| crystal | space group | case | expt. | functional | volume per atom [A^3/atom] |
|---|---|---|---|---|---|
| ScTaAu8 | P4/m | - | - | LAK | 18.7 |
| Al9Nb2Ta | Fmmm | - | - | hybrid DFT (HSE06) | 15.7 |
| Al2Ga3In2P7 | R3m | - | - | DFT (r2SCAN) | 21.9 |
| Fe2LaPSi | I4mm | - | - | DFT (r2SCAN) | 15.8 |
| β-lutetium orthoborate | - | - | volume = 11.31 Å³/atom (diffraction) | DFT (LDA) | 10.9 |
| LiNiP | P4/nmm | - | - | vdW-DF3-opt1 | 13.1 |
| Ag6Ca3Ga2Sr | R3m | - | - | optB88-vdW | 22.1 |
| SnSi7 | P-43m | - | - | PET-MAD-S 1.6 (machine-learned potential) | 21.8 |
| Ge2Nb2TaTi | P4mm | - | - | DFT (PBEsol) | 16.7 |
| discandium carbide (Sc2C) | R-3m | - | - | DFT (r2SCAN) | 17.8 |
| NbSe4 | P4/mcc | - | - | MACE-MPA-0 (machine-learned potential) | 23.1 |
| AsCu3S3Se | R3m | - | - | r2SCAN-L | 19.3 |
| Ge5Si3Ta2 | R3m | - | - | PET-OMat-S (machine-learned potential) | 22.8 |
| Cu2La2NSb2 | I4/mmm | - | - | DFT (r2SCAN) | 22.8 |
| orthorhombic perovskite magnesium titanium trioxide | - | - | MgTiO3 (R-3): volume = 10.25 Å³/atom (diffraction) | rigid-ion Morse (force field) | 10.1 |
| AsCuSe | P-3m1 | - | AsCuSe (Pbcn): volume = 21.29 Å³/atom (diffraction) | hybrid DFT (HSE06) | 21.7 |
| Cu2ZrAs2 | P-3m1 | - | - | DFT (PBEsol) | 16.7 |
| AsBiCa2K2 | P4mm | - | - | DFT (r2SCAN) | 37.0 |
| BiAlO3 | R-3 | - | - | r2SCAN+D3(BJ) | 14.1 |
| TiAl3-type Pd3In | I4/mmm | - | - | hybrid DFT (HSE06) | 16.0 |
| AsMg2P3 | C2 | - | - | PET-OMat-S (machine-learned potential) | 22.7 |
| SSeTi | Pnma | - | - | DFT (r2SCAN) | 21.9 |
| Ag2CdSiS4 | I-42m | - | - | DFT (r2SCAN) | 22.3 |
| Cd2PoS | I-42d | - | - | DFT (PBEsol) | 30.3 |
| Al3As8In5 | R3m | - | - | HSEsol+SOC | 25.6 |
| Hf3Nb2Sc | P-62m | - | - | rMS-RPBEl | 21.0 |
| BrH4ILiNaO2 | Pm | under an applied pressure of 2 GPa | - | DFT (r2SCAN) | 14.5 |
| Li2O2Sr | P-3m1 | - | - | PBEsol+D3(BJ) | 11.5 |
| Li3H3P2 | Pm | - | - | N12 | 13.9 |
| AuBrO2Sr2 | R-3m | - | - | DFT (r2SCAN) | 23.2 |
| CdMgSe2 | R3m | -2.4% [0001] uniaxial strain | - | hybrid DFT (HSE06) | 27.3 |
| YPd2Al | P63/mmc | - | - | DFT (r2SCAN) | 18.7 |